[HSE06 hybrid DFT] KLuTiO4 (P4/nmm, tetragonal): calculated E_gap = 3.54 eV
[HSEsol] Li4AgI5 (I-4, tetragonal): calculated E_gap = 4.50 eV
[GGA-PBEsol] LaI3 (Cmcm, orthorhombic): calculated E_gap = 1.77 eV [experimental value: band gap 3.3 eV]
[HSE06 hybrid DFT] KLuF4 (I41/amd): calculated E_gap = 8.92 eV
[HSEsol] K2Cd3Te4 (C222, orthorhombic): calculated E_gap = 1.89 eV [experimental value: K2Cd3Te4 (phase not stated): band gap 2.26 eV]
[DD-r2SCANH with spin-orbit coupling] Tl4CaBr6 (P4/mnc, tetragonal): calculated E_gap = 3.55 eV
[r2SCAN meta-GGA] rock-salt YN (Fm-3m, cubic): calculated E_gap = 0.58 eV [experimental value: band gap 1.5 eV]
[r2SCAN+rVV10] Cs2KCoF6 (Fm-3m): calculated E_gap = 2.65 eV
[r2SCAN meta-GGA] defect chalcopyrite ZnGa2Se4: calculated E_gap = 2.04 eV [experimental value: band gap 2.2 eV (defect chalcopyrite, 298 K, approximate)]
[HSE06 with spin-orbit coupling] KBiO2 (C2/c, monoclinic): calculated E_gap = 2.83 eV
[r2SCANh] MgScBS4 (Pnma, orthorhombic): calculated E_gap = 2.02 eV
[r2SCAN meta-GGA] NaTbO2 (R-3m, rhombohedral) (remark: 4f levels left out): calculated E_gap = 5.01 eV